At the DFT (PBEsol) level, tetragonal Cr5 Ga2 Ti1 (P-4m2) shows a volume of 12 Å³ per atom. According to DFT (PBEsol), monoclinic Li1 O8 Sb3 (P21/c) (remark: doubtful) has a hole mass (harmonic mean over directions) of 2.069 m_e. According to r2SCAN meta-GGA, triclinic B1 C2 Sc2 Ta2 (P1) has a volume of 14 Å³ per atom. According to DFT-LDA, CoPd2 (Immm) (+2.25% biaxial strain in the (001) plane) has a volume of 13 Å³ per atom. At the MEAM (force field) level, monoclinic Co1 Fe5 Ni1 (Cm) shows a volume of 12 Å³ per atom. According to HSE06 hybrid DFT, tetragonal Ir1 Si2 Ti2 (P4/mbm) has a formation energy of -1.0 eV per atom. Experiment gives La3 S4 (I-43d) a volume of 23.52 Å³/atom (diffraction). According to DFT (PBEsol), orthorhombic La3 S4 (Cmmm) has a volume of 28 Å³ per atom. According to SevenNet-0 (machine-learned potential), monoclinic Co3 Fe5 Ni1 Pd1 (Cm) (+1.5% [010] uniaxial strain, lateral dimensions fixed) has an energy relative to the unstrained cell of 1.721 meV/atom and a uniaxial stress, positive in tension of 3.105 GPa. At the MACE-MPA-0 (machine-learned potential) level, rhombohedral Ge6 S1 Se6 Sn1 (R3m) shows a volume of 24 Å³ per atom. Measurements on Po1 Yb1 (Fm-3m) find a = 6.542 Å (diffraction). According to r2SCAN meta-GGA, cubic Po1 Yb1 (Fm-3m) has a lattice constant a of 6.463 Å, a density of 9.399 g/cm³ and a mean distance to the nearest neighbour of 3.232 Å. At the DFT-LDA level, GeZrF6 (Cmme) (remark: doubtful) shows an electron effective mass of 7.70 electron masses. At the DFT (PBEsol) level, V2Fe3Sn3 (Pmmm) (on the lattice of Mn2Fe3Sn3) shows a mean distance to the nearest neighbour of 2.644 Å and a mean distance from the V site to its 12 nearest neighbours of 2.750 Å. At the r2SCAN meta-GGA level, orthorhombic Pb4 Pd1 Pt1 Sr2 (Amm2) shows a density of 10.09 g/cm³, a mean distance to the nearest neighbour of 2.975 Å, a lattice constant a of 7.929 Å, a lattice constant b of 4.606 Å, a lattice constant c of 11.77 Å and a mean distance from the Sr site to its 13 nearest neighbours of 3.576 Å. According to r2SCAN meta-GGA, VFePdNi (P2/m) (remark: doubtful) has a Poisson's ratio (Hill average) of 0.271, a longitudinal speed of sound in a polycrystal of 5.617 km/s, a transverse speed of sound in a polycrystal of 3.146 km/s and an elastic Debye temperature of 445.1 K. At the LAK level, tetragonal Bi4 Cu1 Pd3 Sr2 (P-4m2) shows a calculated band gap of 0.0 eV. At the r2SCAN meta-GGA level, cubic Au1 Cu4 Tb1 (F-43m) (using the UAuCu4 cell parameters) shows a density of states within about 0.2 eV of the Fermi level of 1.405 states/eV per atom and a spin polarisation near the Fermi level of -67.67 %.